Computed values

Task: estimate the LDA result for ordered Hg<sub>0.25</sub>Zn<sub>0.75</sub>Se (space group P-43m) (on the lattice of HgZn3S4) (remark: without LO-TO splitting).
Answer: highest zone-center phonon 293 cm⁻¹

Task: estimate the r²SCAN result for Zr<sub>4</sub>Cr (space group R-3m) (remark: without LO-TO splitting).
Answer: highest zone-center phonon 204 cm⁻¹

Q: What does PET-OMat-S (machine-learned potential) give for Sc<sub>2</sub>PN (space group P4/mmm) (at 4.5 GPa) (remark: without LO-TO splitting)?
A: The highest zone-center phonon is 449 cm⁻¹.

Task: estimate the PBEsol result for YHfNbO<sub>6</sub> (space group P-31c) (remark: without LO-TO splitting).
Answer: highest zone-center phonon 716 cm⁻¹

Task: estimate the r²SCAN result for CdMn<sub>2</sub>TiO<sub>6</sub> (space group R3) (on the lattice of CdMn2SnO6) (remark: without LO-TO splitting).
Answer: highest zone-center phonon 614 cm⁻¹

Q: What does vdW-DF2 give for α-antimony(III) telluride (+1.2% shear strain between [1-100] and [11-20]) (remark: without LO-TO splitting)?
A: The highest zone-center phonon is 147 cm⁻¹.
In the lab, unstrained Sb2Te3 (rhombohedral, R-3m) shows a highest zone-centre phonon of 165 cm⁻¹ (Raman spectroscopy).

Task: estimate the PBEsol result for scandium monogermanide (space group Cmcm) (+0.8% biaxial strain in the (001) plane) (remark: without LO-TO splitting).
Answer: highest zone-center phonon 265 cm⁻¹

Task: estimate the PBEsol result for Zn3Se2Te (space group I-4m2) (remark: without LO-TO splitting).
Answer: highest zone-center phonon 218 cm⁻¹